nickel trialuminide (space group Pmmm), -0.8% isotropic strain within the (010) plane by r²SCAN -> volume 14 Å³/atom
InGaSbAs (space group Cm), 1.5 GPa by SevenNet-l3i5 (machine-learned potential) -> volume 29 Å³/atom
B2 CoGa (space group Pm-3m) by r²SCAN -> volume 12 Å³/atom; vs measured: volume = 11.98 Å³/atom (diffraction)
HfZrV2Se8 (space group P2/m), 4 GPa by rev-vdW-DF2 -> volume 21 Å³/atom
HfTa2SiC4 (space group P3m1) by LAK -> volume 14 Å³/atom
SrLiP (space group P63/mmc) by GGA-PBEsol -> volume 22 Å³/atom
Sr2NiO2ClI (space group I4mm) by GGA-PBEsol -> volume 20 Å³/atom
NbWS3Se (space group P3m1) by HSE06+D3(BJ) -> volume 18 Å³/atom
SmCo3B2 (space group P6/mmm) by GGA-PBEsol -> volume 11 Å³/atom; vs measured: volume = 11.29 Å³/atom (diffraction)
TaWS2Te2 (space group P3m1), -2.4% isotropic strain within the (0001) plane by r²SCAN+D3(BJ) -> volume 21 Å³/atom
Fe12Ga2SiGe (space group I4/mmm), spin-polarized, FM by GGA-PBEsol -> volume 11 Å³/atom
NbMoWReSe8 (space group Pmm2) by r²SCAN+D3(BJ) -> volume 21 Å³/atom
WNb2S4Se2 (space group P3m1), +1.5% isotropic strain within the (0001) plane by r²SCAN+D3(BJ) -> volume 21 Å³/atom
Hf3Ta2N5 (space group C2/m), +3.6% isotropic strain within the (001) plane by GGA-PBEsol -> volume 11 Å³/atom
1T-VS2 (space group P-3m1), -1.5% biaxial strain in the (10-10) plane by rev-vdW-DF2 -> volume 16 Å³/atom
SrPbZrVO6 (space group F-43m) by PET-OMat-S (machine-learned potential) -> volume 13 Å³/atom
Sc6S2Se2Te5 (space group C2/m), 1 GPa by rev-vdW-DF2 -> volume 26 Å³/atom
Y2Co3NiSi4 (space group C222) by GGA-PBEsol -> volume 14 Å³/atom
C6H11NO5 (space group P1), ε_[010] = +1%, uniaxial by PET-OMAD-S+D3(BJ) (machine-learned potential) -> volume 8 Å³/atom; vs measured: unstrained C6H11NO5 (P1): volume = 8.15 Å³/atom (150 K, diffraction)
Cd3HgS4 (space group Pmm2) by PET-OMat-S (machine-learned potential) -> volume 26 Å³/atom
GdBi2O4Cl (space group P4/mmm), -2% isotropic strain within the (001) plane by HSE -> volume 17 Å³/atom; vs measured: unstrained GdBi2O4Cl (P4/mmm): volume = 16.75 Å³/atom (diffraction)
Y4C3 (space group I-43d), at 4.5 GPa by GGA-PBEsol -> volume 16 Å³/atom
C2H6Hg (space group P21/c), 2 GPa by rVV10 -> volume 9 Å³/atom
Ga7P2As3Sb2 (space group Cm) by r²SCAN -> volume 24 Å³/atom